First-principles data

When tetragonal RbMgAs (P4/nmm) is calculated with HSE06+D3, the theoretical minimum direct energy gap is 2.25 eV, the theoretical fundamental gap including spin–orbit effects is 2.05 eV, the ρ is 3.85 g/cc and the energy relative to competing phases is -128 meV/atom.
We ran r2SCAN on the (112) surface of Hf2Pt2Cu2InAl (P-4m2) and found that its work function φ is 4.30 eV.
When the (10-10) surface of NbPd3 (P63/mmc) is calculated with PBEsol, the surface energy σ is 1.97 J/m^2.
When cubic PbMg2O4 (Fd-3m) is calculated with r2SCAN, the magnetization M is 0.00 μ_B/atom.
When BaSc4Ir4 (P4/nmm) is calculated with r2SCAN, the V/N is 20.6 Å3/atom.
We ran G0W0 with the Wannier-Mott model (from r²SCAN) on ilmenite-type TiSnO3 (remark: estimated for the indirect exciton, with the direct one at 2.79 eV, and with the binding by the Wannier-Mott model) and found that its theoretical optical gap E_opt from G_0W_0 plus the Bethe-Salpeter equation is 2.34 eV. Experiment gives it a band gap of 1.82 eV (powder, diffuse reflectance).
We ran PBEsol on trigonal Sr3InGa3O6(AsO4)2 (P321) and found that its incompressibility is 85 GPa.
When Ba2AsF (I-42d) is calculated with HSE06+D3, the magnetization M is 0.00 μ_B/atom.